In the lab, undoped AlSb (F-43m) shows a band gap of 1.63 eV (300 K). When a substitutional boron impurity at the aluminum site in aluminium antimonide (substitution level 1/27) is calculated with LDA, the theoretical maximum gap around the Fermi energy is 0.711 eV and the theoretical ε(lowest unoccupied) − ε(highest occupied) is 0.711 eV. In experiments on Lu2SiO5 (C2/c), the optical gap is 6.6 eV (8 K). When X1-lutetium orthosilicate is calculated with WC, the theoretical maximum gap around the Fermi energy is 4.426 eV and the theoretical ε(lowest unoccupied) − ε(highest occupied) is 4.426 eV. We ran HISS on N substituting for O in a sheet of NiO2 (1 in 24) (remark: doubtful: the cell isn't fully relaxed) and found that its theoretical maximum gap around the Fermi energy is 2.901 eV, its theoretical ε(lowest unoccupied) − ε(highest occupied) is 2.901 eV, its M_tot per cell is 1 μB and its maximum site-projected spin moment is 0.718 μB. We ran HISS on a substitutional sodium impurity at the calcium site in calcium thiosilicate (space group Fddd) (substitution level 1/8) and found that its theoretical maximum gap around the Fermi energy is 2.923 eV, its theoretical ε(lowest unoccupied) − ε(highest occupied) is 1.353 eV and its maximum site-projected spin moment is 0.301 μB. We ran HSE06 on neutral antisite calcium on the barium sublattice in Ba2Ca2As2O (space group I4/mmm) (supercell of 35 atoms) and found that its theoretical maximum gap around the Fermi energy is 1.237 eV and its theoretical ε(lowest unoccupied) − ε(highest occupied) is 1.237 eV. As measured, undoped FeSi2 (β, orthorhombic, Cmce) has a band gap of 0.87 eV (298 K, direct). When a substitutional hafnium impurity at the iron site (site 2 of 2) in β-iron disilicide (substitution level 1/16) is calculated with AK13, the theoretical maximum gap around the Fermi energy is 0.547 eV and the theoretical ε(lowest unoccupied) − ε(highest occupied) is 0.547 eV. When a neutral chromium monovacancy in sodium lithium chromium oxide NaLi2CrO4 (space group I-42m) (supercell of 32 atoms) is calculated with r2SCAN0 (remark: doubtful: the run may have ended in a false, metastable or unconverged electronic or spin state), the theoretical maximum gap around the Fermi energy is 2.001 eV, the theoretical ε(lowest unoccupied) − ε(highest occupied) is 2.001 eV and the M_tot per cell is 6 μB. Experiment gives SiO2 (amorphous, fused silica) a band gap of 9.0 eV (298 K). We ran GW (G0W0 from r2SCAN) on JBW-type silicon(IV) oxide and found that its theoretical maximum gap around the Fermi energy is 8.697 eV and its theoretical ε(lowest unoccupied) − ε(highest occupied) is 8.697 eV. When a substitutional sulfur impurity at the oxygen site (site 1 of 3) in FeSeO3F (space group P2_1/c) (substitution level 1/24) is calculated with DD-RSH-CAM (remark: not the ground state), the theoretical maximum gap around the Fermi energy is 4.237 eV, the theoretical ε(lowest unoccupied) − ε(highest occupied) is 4.237 eV, the M_tot per cell is 40 μB and the maximum site-projected spin moment is 4.470 μB. We ran DD-RSH-CAM on neutral antisite tellurium on the cadmium sublattice in CdIn2SeTe3 (space group P1) (supercell of 35 atoms) and found that its theoretical maximum gap around the Fermi energy is 1.540 eV and its theoretical ε(lowest unoccupied) − ε(highest occupied) is 1.540 eV. We ran HSE06 on a neutral Te vacancy (site 2 of 3) in MgZn5S3Te3 (space group P3m1) (36-atom cell) and found that its theoretical maximum gap around the Fermi energy is 0.989 eV and its theoretical ε(lowest unoccupied) − ε(highest occupied) is 0.989 eV. When a substitutional arsenic impurity at the antimony site in ordered In0.5Al0.5P0.5Sb0.5 (space group P222_1) (x_As = 6.25%) is calculated with PBEsol, the theoretical maximum gap around the Fermi energy is 0.305 eV and the theoretical ε(lowest unoccupied) − ε(highest occupied) is 0.305 eV. We ran GW (G0W0 from r2SCAN) on ordered Ga0.5Al0.5P0.75Sb0.25 (space group Pm) and found that its theoretical maximum gap around the Fermi energy is 1.057 eV and its theoretical ε(lowest unoccupied) − ε(highest occupied) is 1.057 eV. We ran r2SCAN+rVV10 on GaAl5As3Sb3 (space group Pm) and found that its theoretical maximum gap around the Fermi energy is 1.085 eV and its theoretical ε(lowest unoccupied) − ε(highest occupied) is 1.085 eV. We ran HISS on Na2Li2RuO4 (space group C2/m) (remark: not the ground state) and found that its theoretical maximum gap around the Fermi energy is 3.383 eV, its theoretical ε(lowest unoccupied) − ε(highest occupied) is 3.383 eV and its maximum site-projected spin moment is 1.364 μB. We ran B1WC on a neutral calcium monovacancy in double perovskite CaHe2ZrF6 (supercell of 40 atoms) (remark: doubtful: the cell's symmetry or starting geometry may have kept it from a lower structure) and found that its theoretical maximum gap around the Fermi energy is 7.800 eV, its theoretical ε(lowest unoccupied) − ε(highest occupied) is 0.296 eV and its maximum site-projected spin moment is 0.303 μB.